Calculated properties

BaSrBiTaO6 (Cm) | DFT (PBEsol) | volume 15 Å³/atom
GeSi10C (P3m1, No. 156), -3% biaxial strain in the (0001) plane | SOGGA | volume 18 Å³/atom
Sr2CaSnTe4 (P2/m, No. 10) | PET-OMat-S (machine-learned potential) | volume 36 Å³/atom
SnSi7 (I-42m, No. 121) | PET-OMat-S (machine-learned potential) | volume 22 Å³/atom
Al4BAs3Bi2 (R3m, No. 160) | r²SCAN+D3(BJ)-ATM | volume 24 Å³/atom
FePdAl2 (P4/mmm, No. 123) | MACE-MPA-0 (machine-learned potential) | volume 13 Å³/atom
K2MgGeO4 (I-4, No. 82) | r²SCAN+D3(BJ) | volume 15 Å³/atom
magnesium cyanamide (MgCN2) (R-3m, No. 166) | DFT-LDA | volume 10 Å³/atom
Y2AgF8 (C2/m) | DFT-LDA | volume 14 Å³/atom
NbAs (I41md) | PET-MAD-S 1.6 (machine-learned potential) | volume 18 Å³/atom [expt.: volume = 17.39 Å³/atom (diffraction)]
MnP-type WP (Pnma), +1.5% biaxial strain in the (001) plane | PET-OMAD-S (machine-learned potential) | volume 15 Å³/atom [expt.: unstrained WP (Pnma): volume = 14.39 Å³/atom (diffraction)]
MgCd3S4 (P3m1, No. 156), +1.5% uniaxial strain along [0001] | SCAN+rVV10 | volume 24 Å³/atom
Mg2AsCl (P4/mmm, No. 123) | r2SCAN meta-GGA | volume 20 Å³/atom
barium metaniobate (BaNb2O6) (C2/m, No. 12) | MACE-MPA-0 (machine-learned potential) | volume 16 Å³/atom [expt.: BaNb2O6 (P21/c): volume = 13.86 Å³/atom (diffraction)]
BaSr2CaO4 (Cmmm, No. 65) | TPSS | volume 17 Å³/atom
Ba2Au (P-3m1) | r2SCAN meta-GGA | volume 50 Å³/atom
VPd (P2/m) | DFT (PBEsol) | volume 14 Å³/atom
Pd3PtSn4 (Pm, No. 6) | r2SCAN meta-GGA | volume 20 Å³/atom
NbMo2C (Cmcm, No. 63) | HSE12s | volume 13 Å³/atom
zircon-type lanthanum vanadate | SevenNet-0+D3(BJ) (machine-learned potential) | volume 15 Å³/atom [expt.: LaVO4 (P21/c): volume = 13.91 Å³/atom (diffraction)]
Nb7Au (P4/mmm, No. 123) | GFN1-xTB (tight binding) | volume 18 Å³/atom
ZrTaRu2 (P4/mmm, No. 123) | optB86b-vdW | volume 16 Å³/atom
MgPtCuIn (F-43m, No. 216) | PET-OMAD-S (machine-learned potential) | volume 16 Å³/atom
Ba4PbTe5 (I4/mmm) | vdW-DF2 | volume 45 Å³/atom
CaNbB4 (P6/mmm, No. 191) | r²SCAN+rVV10 | volume 10 Å³/atom
Hf3ZrCN3 (Pm-3m, No. 221), +1.6% biaxial strain in the (110) plane | DFT (PBEsol) | volume 12 Å³/atom
Ga3AlBi3N (Pmm2) | HSEsol | volume 23 Å³/atom
B4P2BiSb (P-4m2, No. 115) | HISS | volume 15 Å³/atom
RuWO5 (I4mm, No. 107) | PET-OMat-S (machine-learned potential) | volume 17 Å³/atom
Ba2TaSnO6 (P4/mmm, No. 123) | TM | volume 15 Å³/atom
InAu2Sb (Pm, No. 6), +0.75% uniaxial strain along [010] | DFT (PBEsol) | volume 21 Å³/atom
RaAuSeF (P4/nmm, No. 129) | PET-MAD-S 1.6 (machine-learned potential) | volume 24 Å³/atom